EAM (force field) run on NiAl (nickel monoaluminide) in P213, cubic finished: average volume per atom = 14.3 Å^3/atom [observed: NiAl (Pm-3m): volume 11.96 Å³/atom (diffraction)]
DFT (r2SCAN) run on Cd5STe4 in Imm2, orthorhombic finished: average volume per atom = 33.0 Å^3/atom
DFT (r2SCAN) run on Nb5Al3 in Cmmm, orthorhombic finished: average volume per atom = 17.1 Å^3/atom
DFT-PBEsol run on CaZn2In in P4/mmm, tetragonal finished: average volume per atom = 20.8 Å^3/atom
AM05 run on Cs2LiTlCl6 in Fm-3m, +1% biaxial strain in the (001) plane finished: average volume per atom = 29.1 Å^3/atom
DFT (r2SCAN) run on MoRu2Ni in P-6m2, hexagonal finished: average volume per atom = 13.4 Å^3/atom
DFT (r2SCAN) run on Ca3IrC4 in C2/m, monoclinic finished: average volume per atom = 16.1 Å^3/atom
DFT (LDA) run on PdPt2Bi2 in R-3m finished: average volume per atom = 20.6 Å^3/atom